Calculated properties

Compound & Space group & Case & experimental value & Functional & Result \\
\hline
cubic BaMnSi & P2$_{1}$3 & - & - & GGA-PBE & lattice constant a 6.783 Å \\
monoclinic LuTaSe$_{4}$ & P2/c & pressure: 0.5 GPa & - & HSE & lattice constant a 6.453 Å; lattice constant b 6.917 Å; lattice constant c 6.709 Å; density 7.659 g/cm³; mean distance to the nearest neighbour 2.554 Å; shortest distance from Ta to its first shell of neighbours 2.425 Å \\
rhombohedral W$_{4}$Mo$_{3}$ & R-3m & - & - & r²SCAN & lattice constant a 4.471 Å; lattice constant c 19.16 Å; density 15.37 g/cm³; mean distance to the nearest neighbour 2.736 Å \\
cubic MnZnGa$_{4}$O$_{8}$ & F-43m & - & - & r²SCAN & lattice constant a 8.404 Å; density 5.899 g/cm³; mean distance to the nearest neighbour 1.993 Å; shortest distance from Zn to its first shell of neighbours 1.991 Å; longest distance from Zn to its first shell of neighbours 1.991 Å \\
orthorhombic Li$_{3}$TaNb$_{2}$Co$_{3}$Al$_{3}$ & Imm2 & Imm2 configuration, 33% heteroatomic pairs & - & r²SCAN & lattice constant a 4.211 Å; lattice constant b 12.95 Å; lattice constant c 5.905 Å; density 6.654 g/cm³; mean distance to the nearest neighbour 2.502 Å \\
tetragonal V$_{7}$Rh & I4/mmm & -3% (001) biaxial strain & - & r²SCAN & lattice constant a 4.083 Å; lattice constant c 12.27 Å; density 7.460 g/cm³; mean distance to the nearest neighbour 2.522 Å; shortest distance from V to its first shell of neighbours 2.508 Å; longest distance from V to its first shell of neighbours 3.124 Å \\
hexagonal CaPtO$_{3}$ & P6$_{3}$/mmc & - & - & r²SCAN & lattice constant a 5.215 Å; lattice constant c 5.607 Å; density 7.121 g/cm³; mean distance to the nearest neighbour 2.144 Å \\
Ni2Pd2Si & Cmmm & - & - & r²SCAN & lattice constant a 3.525 Å; lattice constant b 9.669 Å; lattice constant c 3.914 Å; density 8.922 g/cm³; mean distance to the nearest neighbour 2.337 Å \\
trigonal NbW$_{2}$MoTe$_{8}$ & P3m1 & - & - & r2SCAN+rVV10 & lattice constant a 3.575 Å; lattice constant c 28.27 Å; density 8.370 g/cm³; mean distance to the nearest neighbour 2.741 Å \\
WO3 & Pm-3m & - & a = 3.772 Å (powder); WO3 (monoclinic, P21/c): density = 7.2 g/cm³ & HSE & lattice constant a 3.790 Å; density 7.072 g/cm³; mean distance to the nearest neighbour 1.895 Å; shortest distance from O to its first shell of neighbours 1.895 Å; longest distance from O to its first shell of neighbours 1.895 Å \\
monoclinic NiAgCu$_{3}$ & Cm & - & - & GGA-PBEsol & lattice constant a 8.661 Å; lattice constant b 2.638 Å; lattice constant c 6.341 Å; density 9.747 g/cm³; mean distance to the nearest neighbour 2.485 Å; β of the conventional cell 122.8 ° \\
tetragonal Na$_{4}$WO$_{5}$ & I4 & - & - & HSE & lattice constant a 7.123 Å; lattice constant c 5.033 Å; density 4.627 g/cm³; mean distance to the nearest neighbour 2.023 Å \\
cubic VMo$_{3}$ & Fm-3m & pressure: 5 GPa & - & r²SCAN & lattice constant a 6.183 Å; density 9.519 g/cm³; mean distance to the nearest neighbour 2.677 Å; shortest distance from Mo to its first shell of neighbours 2.677 Å; longest distance from Mo to its first shell of neighbours 2.677 Å; change in volume -1.858 % \\
orthorhombic Ta$_{7}$W & Cmmm & ε_[100] = +2%, uniaxial & - & r²SCAN & lattice constant a 6.710 Å; lattice constant b 13.08 Å; lattice constant c 3.260 Å; density 16.84 g/cm³; mean distance to the nearest neighbour 2.830 Å; shortest distance from W to its first shell of neighbours 2.806 Å \\
tetragonal Mn$_{3}$Fe$_{3}$Pt$_{2}$Ni$_{2}$ & P4mm & pressure: 1.5 GPa & - & GGA-PBEsol & lattice constant a 2.710 Å; lattice constant c 16.52 Å; density 11.50 g/cm³; mean distance to the nearest neighbour 2.481 Å; shortest distance from Pt to its first shell of neighbours 2.620 Å; longest distance from Pt to its first shell of neighbours 2.710 Å \\
tetragonal La$_{2}$YO$_{2}$ & I4/mmm & - & - & r²SCAN & lattice constant a 4.052 Å; lattice constant c 17.95 Å; density 4.494 g/cm³; mean distance to the nearest neighbour 2.703 Å; shortest distance from Y to its first shell of neighbours 4.052 Å; longest distance from Y to its first shell of neighbours 4.345 Å \\
LaYTa2O8 & P2 & - & - & r²SCAN & lattice constant a 5.216 Å; lattice constant b 5.604 Å; lattice constant c 5.404 Å; density 7.595 g/cm³; mean distance to the nearest neighbour 1.993 Å; β of the conventional cell 96.58 ° \\
orthorhombic Zr$_{6}$FeCd$_{5}$ & Immm & - & - & GGA-PBEsol & lattice constant a 4.815 Å; lattice constant b 7.043 Å; lattice constant c 14.17 Å; density 8.052 g/cm³; mean distance to the nearest neighbour 2.806 Å \\
orthorhombic AlWTiHf$_{2}$N$_{5}$ & Imm2 & ε_[010] = -2%, uniaxial & - & r²SCAN & lattice constant a 3.038 Å; lattice constant b 4.274 Å; lattice constant c 15.62 Å; density 11.22 g/cm³; mean distance to the nearest neighbour 2.109 Å; shortest distance from Hf to its first shell of neighbours 2.138 Å \\
triclinic Zr$_{6}$RuO & P-1 & - & - & r²SCAN & lattice constant a 5.057 Å; lattice constant b 5.728 Å; lattice constant c 5.845 Å; density 7.195 g/cm³; mean distance to the nearest neighbour 2.321 Å \\
Ta8Co3NiAl12 & R-3m & at 5 GPa & - & r²SCAN & lattice constant a 10.04 Å; lattice constant c 11.69 Å; density 9.790 g/cm³; mean distance to the nearest neighbour 2.567 Å; shortest distance from Al to its first shell of neighbours 2.419 Å; longest distance from Al to its first shell of neighbours 2.900 Å \\
Mg2SiGeO6 & P1 & +0.75% uniaxial strain along [001] & - & r²SCAN & lattice constant a 2.891 Å; lattice constant b 5.883 Å; lattice constant c 6.574 Å; density 3.824 g/cm³; mean distance to the nearest neighbour 1.769 Å; shortest distance from Mg to its first shell of neighbours 1.822 Å \\
trigonal SrBi$_{2}$O$_{6}$ & P-31m & pressure: 7.5 GPa & SrBi2O6 (P-31m) at ambient pressure: a = 5.541, c = 5.34 Å (diffraction) & HSE & lattice constant a 5.491 Å; lattice constant c 5.069 Å; density 7.547 g/cm³; mean distance to the nearest neighbour 2.120 Å; shortest distance from Sr to its first shell of neighbours 2.470 Å; longest distance from Sr to its first shell of neighbours 2.470 Å \\
hexagonal Pd$_{5}$AuGe$_{3}$ & P6$_{3}$/mcm & pressure: 2.5 GPa & - & r²SCAN & lattice constant a 7.435 Å; lattice constant c 5.704 Å; density 11.52 g/cm³; mean distance to the nearest neighbour 2.540 Å; mean distance from the Ge site to its 9 nearest neighbours 2.704 Å \\
tetragonal CaC$_{2}$ (calcium carbide) & I4/mmm & -2.4% (110) biaxial strain & unstrained CaC2 (C11 tetragonal, I4/mmm): density = 2.22 g/cm³; unstrained CaC2 (I, tetragonal, I4/mmm): a = 3.89, c = 6.38 Å & GGA-PBEsol & lattice constant a 3.796 Å; lattice constant c 6.193 Å; density 2.387 g/cm³; mean distance to the nearest neighbour 1.661 Å; shortest distance from Ca to its first shell of neighbours 2.468 Å; longest distance from Ca to its first shell of neighbours 2.799 Å \\
monoclinic Pb$_{4}$ZnTe$_{5}$ & C2/m & - & - & HSE & lattice constant a 14.97 Å; lattice constant b 4.552 Å; lattice constant c 11.15 Å; density 7.788 g/cm³; mean distance to the nearest neighbour 3.000 Å; β of the conventional cell 120.7 ° \\
rhombohedral BaVF$_{6}$ & R-3m & - & - & HSE & lattice constant a 7.432 Å; lattice constant c 7.181 Å; density 4.384 g/cm³; mean distance to the nearest neighbour 1.962 Å \\
orthorhombic Sc$_{3}$Se$_{2}$S & Immm & - & - & r²SCAN & lattice constant a 3.811 Å; lattice constant b 5.351 Å; lattice constant c 11.54 Å; density 4.584 g/cm³; mean distance to the nearest neighbour 2.613 Å \\
Y2FeC2 & C2/m & spins ferromagnetic & - & GGA-PBEsol & lattice constant a 10.76 Å; lattice constant b 4.973 Å; lattice constant c 6.609 Å; density 5.678 g/cm³; mean distance to the nearest neighbour 2.063 Å; β of the conventional cell 121.5 ° \\
orthorhombic WCu$_{5}$ & Amm2 & -3% (100) biaxial strain & - & r²SCAN & lattice constant a 4.358 Å; lattice constant b 2.444 Å; lattice constant c 13.46 Å; density 11.62 g/cm³; mean distance to the nearest neighbour 2.444 Å; shortest distance from W to its first shell of neighbours 2.444 Å \\
rhombohedral PdAu & R-3m & -3% (11-20) biaxial strain & - & r²SCAN & lattice constant a 2.824 Å; lattice constant c 13.39 Å; density 15.79 g/cm³; mean distance to the nearest neighbour 2.745 Å; shortest distance from Au to its first shell of neighbours 2.745 Å; longest distance from Au to its first shell of neighbours 2.981 Å \\
monoclinic Zr$_{2}$TiMoN$_{4}$ & P2/m & +3% (100) biaxial strain & - & r²SCAN & lattice constant a 5.251 Å; lattice constant b 3.255 Å; lattice constant c 5.671 Å; density 7.010 g/cm³; mean distance to the nearest neighbour 2.215 Å; shortest distance from Ti to its first shell of neighbours 2.179 Å \\